SOGGA11 gives Au incorporated on the W sublattice in tungsten digermanide (I4/mmm) (1 of 9 replaced) a mean density of states in a window of roughly ±0.4 eV centred on E_F of 0.267 states/eV per atom. vdW-DF2 gives a (101)-oriented surface of Nb4GaGe (P4/mcc) (d_slab = 8.0 Å) a mean density of states in a window of roughly ±0.2 eV centred on E_F of 0.897 states/eV per atom. PBEsol+SOC gives Co2B (I4/mcm) a mean density of states in a window of roughly ±0.4 eV centred on E_F of 1.057 states/eV per atom, a largest atomic spin magnetic moment of 0.982 μB and a largest orbital moment magnitude on any atom of 0.036 μB. Experiment gives it an ordered moment of 0.8 μB (tetragonal CuAl2-type, for Co). PBEsol gives Tl2MnBr4Cl2 (I4/mmm) a magnetic moment of 0.33 μ_B/atom. HSE06 gives a nanosheet of CaOCl an ionization potential of 8.41 eV. HSE06 predicts that S incorporated on the O sublattice (5-fold site) in Rb2Sb2Al2O7 (P-3m1) (1 of 14 replaced) has a calculated widest gap in the density of states around E_F of 4.165 eV and a calculated energy gap between occupied and unoccupied states of 4.165 eV. BEEF-vdW gives a (11-20)-oriented surface of KLiS (P6_3/mmc) (d_slab = 10.4 Å) a surface energy of 0.52 J/m². PBEsol predicts that a (0001)-oriented surface of Mg2PtSn (P6_3/mmc) (d_slab = 12.6 Å) has an E_vac − E_F of 2.71 eV. PBEsol predicts that Pb incorporated on the Sn sublattice in Y4SnBi2 (I-42d) (1 of 4 replaced) has a mean density of states in a window of roughly ±0.4 eV centred on E_F of 0.860 states/eV per atom. PBEsol predicts that neutral Au on the Ir site in LaIrAuAl5 (Imm2) (32-atom supercell) has a mean density of states in a window of roughly ±0.4 eV centred on E_F of 0.328 states/eV per atom. r2SCAN predicts that Zn incorporated on the Pd sublattice (site 3 of 4) in Ti2Pd9Ge (P4/mmm) (1 of 36 replaced) has a ΔE_sub of 0.20 eV. optB88-vdW gives N incorporated on the Te sublattice (site 2 of 2) in mitrofanovite Pt3Te4 (1 of 16 replaced) a ΔE_sub of 3.11 eV.